Simulation summary

PBEsol run on barium gold phosphide (Ba2AuP) (space group No. 225) (remark: without LO-TO splitting) finished: highest Γ-point phonon frequency = 145 cm^-1
SevenNet-l3i5 (machine-learned potential) run on AlB2-type zirconium diboride, -0.8% [1-100] uniaxial strain finished: atomic volume = 10.3 Å³ per atom; vs observed: unstrained ZrB2 (P6/mmm): volume 10.18 Å³/atom (diffraction)
PBEsol run on cadmium diarsenide (CdAs2) (space group No. 98), +0.8% [001] uniaxial strain finished: ΔE vs. the undeformed cell = 0.294 meV atom⁻¹, stress along the uniaxial loading direction (positive for tension) = 0.480 GPa
r2SCAN run on cesium indium telluride (CsInTe2) (space group No. 119) finished: unit-cell edge length a = 4.492 Å, c = 16.18 Å, D_calc = 5.117 g/cm^3, mean nearest-neighbor separation = 3.105 Å